Co1 Cu10 Pt1 (space group C2/m) / vdW-DF-cx / density of states within about 0.4 eV of the Fermi energy: 0.577 states/eV per atom / spin polarization ratio near the Fermi energy: -43.17 % / highest spin magnetic moment among all atomic sites: 1.334 μ_B
Cu3 Nb2 (space group Immm), fixed Nb2Pd3 cell / r²SCAN / mean NN distance: 2.765 Å / average of the 12 shortest interatomic distances from the Cu site: 2.816 Å
Hf4Mo (space group I4/m) / LDA / calculated electronic band gap: 0.0 eV
Mo1 Si6 Ta1 W1 (space group Fmm2) / r²SCAN / V/N: 14 Å^3/atom
As1 Ga6 N1 P4 (space group R3) / GAM / formation energy per atom: -0.2 eV atom⁻¹
Sc2TiGaC (space group P4/mmm) / LDA / formation energy per atom: -0.7 eV atom⁻¹
ordered Mg0.2Zn0.8S (space group I-4) / r2SCAN+D3(BJ)-ATM / V/N: 20 Å^3/atom
cassiterite (tin dioxide) / PET-OMAD-S (machine-learned potential) / elastic constant C44: 87.47 GPa / Hill-averaged Poisson ratio: 0.381 / longitudinal wave velocity of the polycrystalline aggregate: 5.980 km/s / transverse elastic wave velocity in the polycrystal: 2.619 km/s / Θ_D (elastic): 382.6 K [measured: C44 103 GPa (single crystal, ultrasonic pulse superposition), Poisson's ratio 0.29 (298 K), longitudinal speed of sound 7.14 km/s (rutile, polycrystal), transverse speed of sound 3.75 km/s (polycrystal, ultrasonic), Debye temperature 570 K]
Al3 Hf2 Mn2 (space group P6/mmm) / HSE06 (remark: not the ground state) / B_0: 92 GPa
Ag2 In1 Zn1 (space group Cmmm) / BEEF-vdW (remark: without LO-TO splitting) / maximum zone-center phonon frequency (no LO-TO splitting): 151 1/cm
Cu2 Ta1 (space group I4/mmm) / optB88-vdW / minimum optical phonon frequency ω_min at the Γ point (imaginary modes negative): 129.3 1/cm
K5AuBr4 (space group C2/m) / r²SCAN / static dielectric constant: 5
In2 N1 (space group P63mc), fixed Sc2N cell / r²SCAN / mean NN distance: 2.321 Å / average of the 3 shortest interatomic distances from the In site: 2.330 Å
SiTe2 (space group P21/c) / mBEEF / calculated direct gap E_g,dir: 1.675 eV
ordered In0.25Ga0.75As0.25Sb0.75 (space group R3m), biaxially strained by -1.5% in the (0001) plane / PBEsol / minimum optical phonon frequency ω_min at the Γ point (imaginary modes negative): 29.80 1/cm
yttrium dialuminide (space group P6/mmm) / LDA / minimum optical phonon frequency ω_min at the Γ point (imaginary modes negative): 155.7 1/cm